DFT results

Within HSE06, a two-dimensional crystal of molybdenum ditelluride (parallel bilayer, Te-on-Te stacking) is found to have an E_vac − E_CBM of 3.6 eV.
Within PBE+D3, a two-dimensional crystal of Sb2SSeTe (parallel-stacked bilayer, Te on top of Sb) is found to have a calculated band gap E_g of 0.3 eV.
Within EAM (force field), Fe2Co2PdPtNi2 (R3m) (1 + 1 superlattice) is found to have an elastic tensor component C44 of 45.26 GPa.
monoclinic MgZnCd2Se4 (Pm) (superlattice with 1/1 periodicity) was studied in PBE, where its direction-averaged hole mass m_h (harmonic mean) equals 0.292 m_0.
Fe2PdNi (P4/mmm) was studied in LDA, where its DOS within ~0.4 eV of E_F equals 0.836 states/eV per atom, its DOS spin polarization near E_F equals -34.60 % and its largest atomic spin magnetic moment equals 2.662 μB.
Within rev-vdW-DF2, a two-dimensional crystal of tantalum disulfide (untwisted bilayer, S over a subsurface S site of the other layer) is found to have a vacuum work function of 5.3 eV.
Within BLYP, RbKNb2O6 (Pma2) (2 + 2 superlattice) (remark: doubtful) is found to have a conduction-band effective mass of 0.51 m_0.
tetragonal BaSrHf2O6 (P4/mmm) was studied in WC, where its calculated band gap E_g equals 3.7 eV.
cubic CaZrIr4 (F-43m) (superlattice with 1/1 periodicity) was studied in PBEsol, where its DOS within ~0.4 eV of E_F equals 0.683 states/eV per atom.
Within PBE, monoclinic AlGaPSb (Pm) (superlattice with 1/1 periodicity) is found to have a D_calc of 4.093 g cm⁻³, a mean nearest-neighbor separation of 2.466 Å, an a of 7.170 Å, a unit cell dimension b of 4.149 Å, a lattice parameter c of 7.205 Å and a ∠(a, c) of the conventional cell of 109.2 deg.
orthorhombic CaLaPbSn5 (Pmm2) (superlattice with 3/3 periodicity) was studied in PBEsol, where its volume per atom equals 27 Å³/atom.
When HCdOCl (P63mc) is measured, the formation enthalpy is -498 kJ/mol, or -1.29 eV/atom (powder, 298 K, observed value from the National Bureau of Standards thermochemical tables). HCdOCl (P63mc) was studied in LDA (remark: doubtful: it includes the strain energy of another functional's geometry), where its formation energy per atom equals -1.3 eV per atom.